When a neutral Ga monovacancy (VGa) (site 2 of 5) in AlAs3Ga5Sb3 (Pm) (24-atom cell, from the pure elements) is calculated with SOGGA (remark: doubtful: it includes the strain energy of another functional's geometry), the ΔEf is 2.10 eV.

When the (11-20) surface plane of ordered Cd0.2Hg0.6Zn0.2Te (R3m) (6.8 Å film) is calculated with BEEF-vdW, the calculated Eg is 1.00 eV.

When an Al-for-Ge substitution (AlGe) in AgCuGe2Sr (I-4m2) (25% Al) is calculated with r2SCAN meta-GGA, the D(E) averaged from about 0.4 eV below to about 0.4 eV above EF is 0.326 states/eV per atom.

We ran r2SCAN meta-GGA on magnesium orthogermanate (R-3) and found that its average high-frequency dielectric constant is 2.655, its zero-frequency electronic refractive index (directional average) is 1.630 and its double refraction (ne − no) is 0.018. When Mg2GeO4 (Fd-3m) is measured, the refractive index is 1.769 (powder, at 589 nm, grain immersion in white light).

We ran HSE06 hybrid DFT on Co2CrGa (P4/mmm) and found that its D(E) averaged from about 0.4 eV below to about 0.4 eV above EF is 0.460 states/eV per atom.

When Ag2Ga2MgSr (P-3m1) is calculated with GGA-PBEsol, the E_form is -0.34 eV atom⁻¹.

We ran r2SCAN meta-GGA on an In-for-Sn substitution (InSn) in SiSnTe3 (P-1) (1 in 6) and found that its calculated HOMO-LUMO energy gap ΔEHL is 0.000 eV.

When the (110) surface of Ti3FeIr2 (P4/mmm) (10.3 Å film) is calculated with GGA-PBEsol, the WF is 4.51 eV.

We ran HSE12s on the (11-20) surface plane of Al3BN2P2 (P3m1) (4.9 Å film) (remark: doubtful: this k-mesh is coarse for a metal) and found that its CBM depth below vacuum is 3.62 eV.

When a neutral N monovacancy (VN) (site 5 of 6) in Al5GaN6 (Amm2) (48-atom cell) is calculated with r2SCAN meta-GGA, the total spin moment ms of the cell is 1 Bohr magnetons and the max. atomic spin moment ms is 0.051 Bohr magnetons.

We ran rev-vdW-DF2 on Au substituting for Ru (site 4 of 4) in Ru4Rh (P-3m1) (12.5% Au) and found that its D(E) averaged from about 0.4 eV below to about 0.4 eV above EF is 0.952 states/eV per atom.

We ran HISS on a neutral Hf-on-Pd antisite (site 2 of 4) in Hf2Pd9Bi (P4/mmm) (24-atom cell) and found that its D(E) averaged from about 0.4 eV below to about 0.4 eV above EF is 0.479 states/eV per atom.